First-principles data

- RuCu3 in P-6m2, No. 187, using the NiCu3 cell parameters: DFT-PBEsol computed band gap 0.00 eV
- ordered W0.5Mo0.5S2 in P-6m2, No. 187, under biaxial strain of +2% in the (0001) plane: GFN1-xTB (tight binding) computed band gap 0.55 eV [experiment: unstrained W0.5Mo0.5S2 (alloy, P63/mmc): band gap 1.4 eV (photoluminescence at ambient conditions)]
- NaLiHgTe2 in P-4m2, No. 115: PBE0 computed band gap 1.80 eV
- BiCl3 (bismuth chloride) in Pm-3m, No. 221, under biaxial strain of +1% in the (001) plane: PBE+D3 computed band gap 1.11 eV
- cubic Na3PSe4 in I-43m: HSE06+D3(BJ) computed band gap 1.99 eV
- h-magnesium oxide, under uniaxial strain of +0.75% in the [0001] direction: GW (G0W0 from PBE) computed band gap 5.41 eV [experiment: unstrained MgO (Fm-3m): band gap 7.77 eV (reflectance)]
- AgCuCr2O4 in C2/m, +2.25% shear strain between [100] and [010]: DFT (LDA) computed band gap 0.45 eV
- ordered Ta0.75Nb0.25Al in I4/mmm, No. 139: rSCAN computed band gap 0.00 eV
- TaMo2CN2 in Cm, No. 8, under biaxial strain of -0.8% in the (100) plane: DFT-PBEsol computed band gap 0.00 eV
- FeNiB in Fmmm, No. 69, under biaxial strain of -3% in the (010) plane: SCAN computed band gap 0.00 eV
- RuCo3Si8 in Cmmm: DFT-PBEsol computed band gap 0.00 eV
- wurtzite germanium carbide, hexagonal wurtzite as starting point: HSEsol computed band gap 3.18 eV
- In5GaSe6, nanosheet, both in-plane lattice constants changed by +2.4%: HSE06@PBE computed band gap 1.67 eV
- ordered Sn0.5Si0.5O2 in C222_1, No. 20: mBJ computed band gap 5.25 eV
- ordered CuCl0.2Br0.8 in I4/mmm, No. 139: DFT-r2SCAN computed band gap 0.64 eV
- Zr2N2O in I4/mmm, No. 139, under 4.5 GPa: GW (G0W0 from PBEsol) computed band gap 2.74 eV